compound; symmetry; theory; volume per atom [Å^3/atom]; experiment
Cl2PtSnTe2; #166; r2SCAN+rVV10; 28.8; -
Cs3KSn; #217; r2SCAN; 84.1; -
Cu2O3Rb2; #46; r2SCAN+U; 22.1; -
O26P2W7; #150; r2SCAN+U; 15.1; -
Li11MgSi4; P-43m; r2SCAN; 15.0; -
BiInS3; #62; r2SCAN; 24.5; -
Sb8Se3; #166; r2SCAN+D4; 29.4; -
AsSc; #194; r2SCAN; 21.1; AsSc (Fm-3m): volume = 20.39 Å³/atom (diffraction)
Au6Ge6Li4Rh; #229; r2SCAN; 16.8; -
Ba4Cu7Sn19; I-43m; r2SCAN+rVV10; 27.9; -
Sc3As2Se; Immm; r2SCAN; 20.5; -
As2ClGa2H2I; #156; HSE06+D3; 22.2; -
CaO3Pd; #63; r2SCAN; 11.2; -
Cu3MgZn2; #123; r2SCAN; 13.3; -
Al2Ba3Sb4; #43; r2SCAN; 34.4; -
BeCrO4; I-4; r2SCAN+U; 14.8; -
Ba3F12Rh2; #224; r2SCAN+rVV10; 15.9; -
HfInS2; #194; rev-vdW-DF2; 21.8; -
BRh2; #136; HSE06; 12.1; -
Zn2AsP; Pca21; HSE06; 18.5; -
Zn4H2SCl4; P3m1; HSE06; 24.1; -
In2Se3; #9; r2SCAN+rVV10; 26.1; In2Se3 (R-3m): volume = 27.85 Å³/atom (diffraction)
Bi7ITe10; #156; rev-vdW-DF2; 35.4; -
Ag4AuCu3Li16Sb8; #115; r2SCAN+rVV10; 16.9; -